Na2SO4-V; HSE06+D3; static εr 5.1; vs expt.: static permittivity = 7.9 (298 K)
BeAlSiO4(OH) in P2_1/c, no. 14; r2SCAN0; static εr 6.3; vs expt.: static permittivity = 6.64 (a mean over directions, by parallel-plate capacitance, on a single crystal)
orthorhombic LiCuVO4; revPBE (remark: it relaxed far from the starting structure); static εr 10.6; vs expt.: static permittivity = 7.4 (single crystal, along a, 2 K, linear background of quasi-static polarisation loops)
NaBrO3 in P213; PBE0; static εr 5.9; vs expt.: static permittivity = 5.96 (NaClO3 structure, single crystal, 298 K)
BaY2ZnO5 in Pnma, no. 62; r2SCAN+rVV10; static εr 18.4; vs expt.: static permittivity = 15.4 (ceramic, at 10 GHz)
fergusonite LaNbO4 in C2/c; r2SCAN0; static εr 22.8; vs expt.: static permittivity = 20 (ceramic, microwave frequency)
chalcopyrite-type ZnSiP2; r2SCAN+D3; static εr 11.1; vs expt.: static permittivity = 11.52 (average over crystal directions)
monoclinic GaTe in C2/m, no. 12; r2SCAN meta-GGA; static εr 9.8; vs expt.: static permittivity = 9.66 (monoclinic, in the basal plane)